HfRuPtSi2 (I-4m2); DFT (r2SCAN); volume per atom 15.4 Å^3/atom
CaScSiH (#187); DFT (LDA); lowest ω_opt(Γ) (< 0 if imaginary) 119.5 cm^-1
Ta-Mo compound Ta3Mo (#123); DFT-PBEsol; calculated band gap 0.00 eV
MgGeS3 (R-3); DFT-PBEsol; volume per atom 18.8 Å^3/atom
wurtzite AlN (P63mc), -1% biaxial strain in the (0001) plane; PET-OMAD-S (machine-learned potential); volume per atom 10.3 Å^3/atom [experimental value: unstrained AlN (P63mc): volume = 10.43 Å³/atom (diffraction)]
L12 CuPd3; MEAM (force field); volume per atom 13.8 Å^3/atom
SrSi (strontium silicide) (#63); DFT (LDA); N(E) within ~0.2 eV of EF 0.390 states/eV per atom; Fermi velocity averaged over the Fermi surface 3.813 10⁵ m/s
InBN2 (#115); PET-OMat-S (machine-learned potential) (remark: without LO-TO splitting); highest Γ-point phonon frequency 868 cm^-1